1. YBO$_2$Se in #36, uniaxial [010] strain of -1.2%: HSE longest O–X distance (X = first-shell neighbor) 1.389 angstrom, average lateral strain 0.186 %
2. Hf$_2$AuNiCu$_2$In$_2$ in #115: GGA-PBEsol minimum optical phonon frequency ω$_{min}$ at the Γ point (imaginary modes negative) 49.34 cm⁻¹
3. intermetallic SrAg$_6$Sn$_2$ in #123: HSE enthalpy of formation -0.18 eV per atom
4. calcium molybdate in #125: B3PW91 computed direct band gap 4.841 eV, 50th-percentile optical transition energy 9.460 eV [measured: CaMoO4 (I41/a): band gap = 3.87 eV (powder, optical band gap)]
5. N in P-1, +1.5% uniaxial strain along [010]: r2SCANh computed direct band gap 8.696 eV [measured: N2 (Pa-3): optical gap = 8.5 eV (film, 6 K, VUV absorption)]
6. TiVCr$_2$N$_4$ (titanium vanadium chromium nitride) in #25, at 1.5 GPa: r²SCAN (remark: doubtful) magnetic moment per atom 0.39 μ_B/atom
7. Ge$_3$Se$_4$ in #12, (010) in-plane biaxial strain of -1.6%: GGA-PBEsol DOS within ~0.2 eV of E$_F$ 0.349 states/eV per atom, strain-induced change in total energy 3.748 meV per atom, average in-plane stress (tensile positive) -1.497 GPa
8. intermetallic Ta$_5$VRhNi in #25: HSE enthalpy of formation -0.22 eV per atom
9. intermetallic VAg$_2$ in #63: GGA-PBEsol (remark: doubtful) mean nearest-neighbour distance 2.772 angstrom, cell length a 8.355 angstrom, mean distance d$_{avg}$ of the 10 nearest atoms from the Ag site 2.823 angstrom
10. Ca$_3$SiO in #74, uniaxial [010] strain of +0.5%: HSE atomic volume 21.0 Å3/atom [measured: unstrained Ca3SiO (Pnma): volume = 20.98 Å³/atom (diffraction)]
11. Mg$_3$Zn$_3$Se$_5$Te in #156: r²SCAN atomic volume 25.5 Å3/atom
12. V2Ru in P-3m1: SOGGA11 (remark: without LO-TO splitting) top zone-centre optical mode 285 cm⁻¹
13. CaPt$_3$Si$_2$ (calcium platinum silicide) in #191: SevenNet-l3i5 (machine-learned potential) bulk elastic modulus 148 GPa
14. InAlSb2 in R3m, +1% biaxial strain in the (0001) plane: r²SCAN harmonic mean of the directional hole effective masses 0.113 m_0, strain-induced change in total energy 2.130 meV per atom, average in-plane stress (tensile positive) 1.036 GPa
15. AgCuZnSiTe4 in I-4: PET-MAD-S 1.6 (machine-learned potential) elastic stiffness c44 27.83 GPa, Poisson's ratio (Voigt–Reuss–Hill average) 0.325, isotropic aggregate V$_P$ 3.657 km s⁻¹, transverse sound velocity v$_t$ of the polycrystalline aggregate 1.861 km s⁻¹, elastic-constant Debye temperature T$_D$ 203.8 K
16. intermetallic V$_2$W$_2$Mo$_3$ in #12, (001) in-plane biaxial strain of -2.25%, no out-of-plane cell relaxation: r²SCAN mean nearest-neighbour distance 2.621 angstrom, shortest W–neighbor distance in the first coordination shell 2.617 angstrom, longest W–X distance (X = first-shell neighbor) 2.709 angstrom
17. MgCrIn$_4$Se$_8$ (magnesium chromium indium selenide) in #160: GGA-PBEsol enthalpy of formation -0.57 eV per atom
18. HfZrCoSi2 in I-4m2: PBEsol+SOC magnetic moment per atom 0.20 μ_B/atom
19. intermetallic NbW$_8$ in #139: vdW-DF-cx DOS within ~0.2 eV of E$_F$ 0.413 states/eV per atom
20. UO$_2$Br in #63, uniaxial [100] strain of +1.6%: r2SCAN+D3(BJ) highest spin moment of any atom 0.878 Bohr magnetons, strain-induced change in total energy 5.903 meV per atom, uniaxial tensile stress (negative in compression) 5.580 GPa
21. ordered LaAl$_{0.75}$In$_{0.25}$ in #12: PET-OMAD-S (machine-learned potential) bulk elastic modulus 54 GPa
22. intermetallic WRuCoAl in #47: r²SCAN (remark: without LO-TO splitting) top zone-centre optical mode 364 cm⁻¹
23. ordered Ba$_{0.5}$Sr$_{0.5}$Cl$_2$ in #123, (110) in-plane biaxial strain of +2.4%: r²SCAN atomic volume 31.7 Å3/atom
24. Si$_7$C in #6, at 2.5 GPa: HSE DOS within ~0.2 eV of E$_F$ 0.023 states/eV per atom